antifluorite Na2S [Fm-3m], -0.5% biaxial strain in the (001) plane; PBE; calculated band gap 2.48 eV
CaPt₃O₆ [Cmmm]; HSE06; calculated smallest direct gap 1.142 eV
AlBN₂ [Pmmn]; rev-vdW-DF2; lattice constant a 2.768 Å; lattice constant b 5.426 Å; lattice constant c 5.052 Å; density 2.880 g/cm³; mean distance to the nearest neighbour 1.556 Å
Hf4Co7Ge6 [Im-3m], -1.2% biaxial strain in the (110) plane; PBEsol; volume 13.5 Å³/atom
InGa4AlP6 [P3m1]; r2SCAN; lattice constant a 3.897 Å; lattice constant c 19.33 Å; density 3.963 g/cm³; mean distance to the nearest neighbour 2.379 Å
LaSe [Fm-3m], on the lattice of LaTe; PBE; density of states within about 0.2 eV of the Fermi level 0.846 states/eV per atom; mean Fermi velocity 5.048 10⁵ m/s
K3BiCl6 [Fm-3m]; PBEsol; volume 34.9 Å³/atom
Co4AgPdSn2 [R3m]; PBEsol; density 10.07 g/cm³; mean distance to the nearest neighbour 2.566 Å; lattice constant a 4.330 Å; lattice constant c 20.95 Å; mean distance from the Co site to its first shell of neighbours 2.738 Å
ordered Hf₀.₅Zr₀.₅NiSi₂ [Pm]; PET-OMat-S (machine-learned potential); lowest optical phonon at the zone centre (negative if imaginary) 91.08 cm⁻¹
Cu3Au-type PaIr₃, +2.4% (001) biaxial strain, out-of-plane dimension fixed; PBEsol (remark: without LO-TO splitting); top optical phonon 154 cm-1
In₃Ag₅O₄ [C2/m], under an applied pressure of 3 GPa; PBEsol; density of states within about 0.4 eV of the Fermi level 0.299 states/eV per atom
TlAl2CAs [P4mm], on the lattice of TlAl2CP; PBE (remark: doubtful); density of states within about 0.2 eV of the Fermi level 0.112 states/eV per atom
CGSe [I4₁/amd]; PBEsol (remark: doubtful: it includes the strain energy of another functional's geometry); energy relative to the I-42d structure 187.5 meV/atom
MgZnHfSiO₆ [R3]; PBE; energy of formation -2.62 eV/atom
ordered W₀.₅Mo₀.₅N [Pmm2]; RPBE; energy of formation -0.23 eV/atom
ordered W₀.₅Mo₀.₅SSe, 2D sheet, uniaxial strain εxx = +0.8%, x ∥ shortest lattice vector; r2SCAN; calculated band gap 1.57 eV
ordered Ge₀.₅Sn₀.₅O [P4mm], under an applied pressure of 2 GPa; PBE+D3(BJ); lattice constant a 3.690 Å; lattice constant c 4.407 Å; density 6.180 g/cm³; mean distance to the nearest neighbour 2.119 Å; mean distance from the Ge site to its 4 nearest neighbours 2.087 Å
HfNbCN [R3m]; rev-vdW-DF2 (remark: doubtful: it includes the strain energy of another functional's geometry); energy of formation -1.31 eV/atom
EuBi₃ [P4/mmm], -0.75% (001) biaxial strain; PBEsol; density 10.89 g/cm³; strain normal to the (001) plane 1.125 %
Cs2ZrWCl6 [P-3m1]; PBE; volume 29.3 Å³/atom
Nd2O3 [P-3m1]; r2SCAN; largest spin moment on one atom 2.755 μB; vs measured: ordered moment = 1.87 μB (for Nd, give or take 0.1, at 0.28 K, by neutron diffraction, on a polycrystal)
TaWMo₂ [Cmm2]; MACE-MPA-0 (machine-learned potential); volume 16.4 Å³/atom
NaVO2 [C2/m], on the lattice of NaCrO2; PBE; net moment 0.00 μB/atom
NbVN2 [P4/mmm]; PBE (remark: doubtful: it includes the strain energy of another functional's geometry); energy of formation -0.94 eV/atom
MgPdZn₂ [Fm-3m]; PET-OMat-S (machine-learned potential); lowest optical phonon at the zone centre (negative if imaginary) 120.2 cm⁻¹
ordered In₁.₅Al₁.₅NSb₂ [P3m1]; MACE-MPA-0 (machine-learned potential) (remark: without LO-TO splitting); top optical phonon 632 cm-1
L12 Cu₃Ag; TPSS; density of states within about 0.2 eV of the Fermi level 0.279 states/eV per atom
MoW₂ [Fmmm], in the unit cell of TaW₂; PW91; density of states within about 0.2 eV of the Fermi level 0.507 states/eV per atom; mean Fermi velocity 7.523 10⁵ m/s
Pd4Pt2Si3 [Amm2]; PBE; energy of formation -0.69 eV/atom
ordered AlAs₀.₅Sb₀.₅ [P3m1], -1% (0001) biaxial strain; PBEsol; energy relative to the unstrained cell 2.257 meV/atom; mean in-plane stress, positive in tension -1.374 GPa
LiRhPtBi [F-43m], in the unit cell of LiRhCuBi; PBEsol; calculated band gap 0.00 eV
trilithium antimonide [P4/mmm]; PBEsol; volume 17.9 Å³/atom; vs measured: Li3Sb (Fm-3m): volume = 17.64 Å³/atom (diffraction)